Calculated properties

We ran DFT-PBEsol on Hf2WSi6 [C222] and found that its wavenumber of the lowest-lying optical phonon at the Brillouin zone centre (negative if imaginary) is 90.47 cm^-1, its electron-phonon coupling constant λ is 0.250 and its 300 K electron mean free path is 14.79 nm.

We ran PET-MAD-S 1.6 (machine-learned potential) on LaRhPoO6 [P312] and found that its elastic stiffness constant C44 is 51.99 GPa, its ν_H is 0.338, its longitudinal sound velocity v_l (polycrystalline) is 5.206 km s⁻¹, its polycrystalline shear wave velocity is 2.577 km s⁻¹ and its Debye temperature (elastic) is 353.3 K.

When HfGa2Al3 [P-4m2] is calculated with r2SCAN+SOC, the volume is 17.7 Å^3/atom.

We ran HLE17 on Sr2MnI6 [P-31m] (remark: doubtful) and found that its directional harmonic mean hole mass ⟨1/m_h*⟩⁻¹ is 1.005 m_0.

We ran DFT-HSE06 on V8Au [I4/mmm] and found that its calculated E_g is 0.00 eV.

We ran DFT-HSE06 on AsP3 [R3] and found that its calculated E_g is 1.76 eV.

We ran HSE12s+SOC on MgHg3ZnS5 [R3m] and found that its volume is 23.8 Å^3/atom.

When V3PdCu [I4mm] is calculated with DFT-r2SCAN, the heat of formation is -0.12 eV per atom.

We ran rVV10 on CSe2 [Cmce] (under an applied pressure of 6 GPa) (remark: without LO-TO splitting) and found that its highest Γ-point phonon frequency is 1226 cm^-1.

Measurements on unstrained Ba2ZnWO6 (Fm-3m) find a volume of 13.37 Å³/atom (diffraction). When double perovskite Ba2ZnWO6 (under biaxial strain of +3.6% in the (110) plane) is calculated with PET-OMAD-S (machine-learned potential), the volume is 13.9 Å^3/atom.

When YSeF [P4/nmm] is calculated with B3LYP, the calculated lowest direct band-gap energy E_dir is 2.869 eV.

We ran DFT-PBEsol on CsRb2I3 [P-3m1] and found that its elastic stiffness constant C13 is 8.99 GPa, its elastic stiffness constant C33 is 14.18 GPa, its elastic stiffness constant C44 is 8.76 GPa, its ν_H is 0.298, its longitudinal sound velocity v_l (polycrystalline) is 2.155 km s⁻¹ and its polycrystalline shear wave velocity is 1.156 km s⁻¹.